DFT results

HISS+SOC gives Ba3GaAlSn2 (space group Imm2) a volume per atom of 35.3 Å³ per atom.
DFT-PBEsol predicts that CaH2 (space group Fm-3m) (started as Pbcn) has a relative energy (rutile phase = 0) of -111.9 meV atom⁻¹.
DFT (LDA) gives Pb3CdSe2Te2 (space group R-3m) (remark: doubtful: it includes the strain energy of another functional's geometry) an E_f of -0.42 eV per atom.
mBEEF predicts that TiCoNi2 (space group P4/mmm) has a magnetic moment per atom of 0.21 μB/atom.
DFT-r2SCAN predicts that Ca2Ag4Zn3Ga (space group P-4m2) (remark: doubtful) has an electronic density of states near the Fermi level (within about 0.2 eV) of 0.401 states/eV per atom.
DFT-r2SCAN predicts that Cd3Se2S (space group Pm) has an E_f of -0.76 eV per atom.
r²SCAN+D3(BJ) gives C3Te8 (space group P-1) (at 1 GPa) a unit-cell parameter a of 4.572 angstrom, a length of lattice vector b of 10.60 angstrom, a c lattice constant of 13.17 angstrom, a calculated density of 5.717 g/cc, an average nearest-neighbor distance of 2.135 angstrom and a mean radius of the first coordination shell around the tellurium site of 2.418 angstrom.
WC gives NiPtSe2 (space group Pnnm) a computed bandgap energy of 0.00 eV.
DFT-PBEsol predicts that Lu9Al3O2 (space group P-3m1) (on the lattice of Sc9Al3O2) has an average nearest-neighbor distance of 2.387 angstrom and a mean radius of the first coordination shell around the lutetium site of 2.196 angstrom.
DFT-r2SCAN gives Ti2Cu3 (space group I4/mmm) a volume per atom of 13.7 Å³ per atom. In the lab, it shows a volume of 13.77 Å³/atom (diffraction).
PBEsol+SOC predicts that HfTiNbSn (space group P4mm) (+1.6% biaxial strain in the (001) plane) has a volume per atom of 19.2 Å³ per atom.
optPBE-vdW predicts that SrAg2IrF8 (space group P2/m) has an electronic density of states near the Fermi level (within about 0.4 eV) of 0.513 states/eV per atom, a spin polarisation in the vicinity of the Fermi level of -25.66 % and a maximum local spin moment of 0.522 μ_B.